Calculated properties

| Formula | Space group | experiment | Functional | Remark | Result |
|---|---|---|---|---|---|
| P1 Rb1 Se6 | Pca21 | a = 11.776, b = 6.858, c = 11.46 Å (293 K, diffraction, on the paper's own axes) | RPBE | it relaxed far from the starting structure | lattice constant a 12.937 Å; lattice constant b 8.156 Å; lattice constant c 13.095 Å |
| CoBr2 | P-3m1 | a = 3.728 Å (CdI2 type) | LAK | - | lattice constant a 3.815 Å; lattice constant c 6.200 Å |
| stibnite Sb2S3 | Pnma | a = 11.334 Å (powder XRD, on the paper's own axes) | optB88-vdW | - | lattice constant a 11.513 Å; lattice constant b 3.893 Å; lattice constant c 11.209 Å |
| hexagonal WC | - | a = 2.906, c = 2.837 Å (hexagonal WC, ceramic, X-ray diffraction) | HSE06+D3 | - | lattice constant a 2.874 Å; lattice constant c 2.808 Å |
| rhombohedral BiFeO3 | R3c | a = 5.581, c = 13.876 Å (rhombohedral perovskite, powder, calcined at 800 C, multiphase sample, XRD Rietveld) | r2SCAN+rVV10 | - | lattice constant a 5.559 Å; lattice constant c 13.735 Å |
| Co2 O4 Zn1 | Fd-3m | a = 8.047 Å (spinel) | PBEsol | - | lattice constant a 8.039 Å |
| YNi2B2C | I4/mmm | a = 3.529, c = 10.538 Å (300 K) | vdW-DF-cx | - | lattice constant a 3.514 Å; lattice constant c 10.363 Å |
| rhombohedral CrBr3 | - | a = 6.308, c = 18.35 Å (hexagonal axes) | PBE | - | lattice constant a 6.441 Å; lattice constant c 21.339 Å |
| Cd1 In2 S4 | Fd-3m | a = 10.797 Å (spinel) | optB88-vdW | - | lattice constant a 10.990 Å |
| MgCu2-type LuAl2 | - | a = 7.742 Å (powder XRD) | PBE0 | - | lattice constant a 7.739 Å |
| Nd10 O1 Se14 | I41/acd | a = 15.598, c = 20.629 Å (293 K, diffraction) | r2SCAN+D3 | - | lattice constant a 15.640 Å; lattice constant c 20.681 Å |
| Eu1 Mn1 O3 | Pnma | a = 5.866, b = 7.448, c = 5.34 Å (diffraction, on the paper's own axes) | PBEsol | - | lattice constant a 5.353 Å; lattice constant b 7.562 Å; lattice constant c 5.337 Å |
| O6 Rb1 Sc1 Se2 | P63mc | a = 5.593, c = 12.233 Å (298 K, diffraction) | r2SCAN+D4 | - | lattice constant a 5.614 Å; lattice constant c 12.010 Å |
| HgIn2S4 | Fd-3m | a = 10.812 Å (diffraction) | vdW-DF2 | - | lattice constant a 11.366 Å |
| Na2 O13 Ti6 | C2/m | - | r2SCAN+D4 | - | lattice constant a 15.052 Å; lattice constant b 3.720 Å; lattice constant c 9.186 Å; cell angle β 98.85 degrees |
| spinel ZnGa2O4 | Fd-3m | a = 8.323 Å (spinel) | r2SCAN | - | lattice constant a 8.328 Å |
| orthorhombic perovskite TbScO3 | - | a = 5.454, b = 5.723, c = 7.915 Å (orthorhombic perovskite, single crystal, Pbnm setting, on the paper's own axes) | optB86b-vdW | - | lattice constant a 5.733 Å; lattice constant b 7.900 Å; lattice constant c 5.432 Å |
| 1T-HfTe2 | P-3m1 | a = 3.95, c = 6.69 Å (1T) | PBE+D3 | - | lattice constant a 3.891 Å; lattice constant c 6.576 Å |
| B4 K2 O7 | P-1 | - | LAK | - | lattice constant a 6.482 Å; lattice constant b 9.576 Å; lattice constant c 10.396 Å; cell angle α 89.47 degrees; cell angle β 77.31 degrees; cell angle γ 78.87 degrees |
| Cs2PdSe8 | I41/acd | - | B3LYP | - | lattice constant a 15.692 Å; lattice constant c 14.012 Å |
| pyrochlore Y2Ti2O7 | Fd-3m | a = 10.089 Å (powder X-ray diffraction) | r2SCAN0 | - | lattice constant a 10.037 Å |
| L12 Fe3Pt | - | a = 3.87 Å (diffraction) | revTPSS | - | lattice constant a 3.687 Å |
| Cd1 Eu1 Ge1 S4 | Ama2 | - | PBEsol | - | lattice constant a 10.039 Å; lattice constant b 9.923 Å; lattice constant c 6.397 Å |
| alpha-BiB3O6 | C2 | a = 7.116, b = 4.993, c = 6.508 Å (monoclinic, crystal structure from earlier work, on the paper's own axes) | BEEF-vdW | - | lattice constant a 6.946 Å; lattice constant b 5.509 Å; lattice constant c 6.692 Å; cell angle β 105.61 degrees |
| Al1 O8 Te2 V1 | P21/c | a = 7.935 Å (298 K, X-ray diffraction, on the paper's own axes) | revTPSS | - | lattice constant a 7.926 Å; lattice constant b 4.848 Å; lattice constant c 17.635 Å; cell angle β 112.83 degrees |
| Ag2 Cr1 O4 | Pnma | a = 10.063, b = 7.029, c = 5.54 Å (on the paper's own axes) | PBE+D3 | D3 may have made this false | lattice constant a 10.044 Å; lattice constant b 6.926 Å; lattice constant c 5.566 Å |
| Zr2InC MAX phase | P63/mmc | a = 3.349 Å (powder, X-ray diffraction) | MS2 | - | lattice constant a 3.347 Å; lattice constant c 14.972 Å |
| Al1 C3 Ta4 | P63/mmc | a = 3.09, c = 23.71 Å (β, 413 MAX phase) | r2SCAN-L | - | lattice constant a 3.135 Å; lattice constant c 24.182 Å |
| Mn1 Pt1 | P4/mmm | a = 2.827, c = 3.669 Å (diffraction) | B3LYP | - | lattice constant a 2.921 Å; lattice constant c 3.684 Å |
| rock-salt HfN | Fm-3m | a = 4.52 Å (experimental value quoted from Structure Reports) | PBE | - | lattice constant a 4.547 Å |
| O21 Se6 Sr4 V2 | Fdd2 | a = 12.158, b = 25.161, c = 12.859 Å (296 K, diffraction, on the paper's own axes) | LAK | - | lattice constant a 12.231 Å; lattice constant b 25.414 Å; lattice constant c 12.911 Å |
| Fe2BP3O12 | P63/m | a = 8.031, c = 7.409 Å (hexagonal) | PBE+D3 | D3 may have made this false | lattice constant a 8.064 Å; lattice constant c 7.479 Å |